Computed values

SnGe9 in Cm, P-on-Ge substitution (site 8 of 9), substitution level 1/27; DFT-PBEsol; lattice constant a: 7.081 Å; lattice constant b: 4.095 Å; lattice constant c: 16.74 Å; mean distance from the doped site to its 4 nearest neighbours: 2.436 Å; change in volume per atom: 0.049 %
tolbachite (copper(II) chloride); r²SCAN+D3(BJ); largest spin moment on one atom: 0.577 μB [measured: ordered moment = 0.5 μB (monoclinic layered, for Cu, 2 K, neutron powder diffraction)]
B2 RhSc in Pm-3m, neutral Rh vacancy defect, supercell of 32 atoms, under rhodium-rich conditions; DFT (LDA) (remark: doubtful: it includes the strain energy of another functional's geometry); defect formation energy: 2.51 eV
ZrNbC2 in R-3m, neutral Nb-on-Zr antisite, 28-atom cell; DFT (r2SCAN); density of states within about 0.4 eV of the Fermi level: 0.307 states/eV per atom
TiZrBa2O6 in Fm-3m, neutral O vacancy defect, 30-atom simulation cell; HSEsol (remark: doubtful); net spin moment of the cell: 0.500 μB; largest spin moment on one atom: 0.186 μB
Hg4CdSe5(100) surface in I-4m2, film thickness 8.9 Å; DFT-PBE; ionization potential: 5.41 eV
Al3NPAs(010) surface in Imm2, film thickness 3.7 Å; DFT (r2SCAN); mean distance to the nearest neighbour: 2.075 Å; distance between the film's outermost nuclei: 4.883 Å; shortest distance between two atoms: 1.805 Å
tin disulfide (SnS2) in Fd-3m, (001) facet, film thickness 5.2 Å; HSE06@PBE; ionization potential: 6.60 eV [measured: SnS2 (2H polytype, hexagonal layered, P-3m1): ionisation energy = 6.44 eV (single crystal, (001) face, 300 K, XPS valence band and secondary electron cut-off)]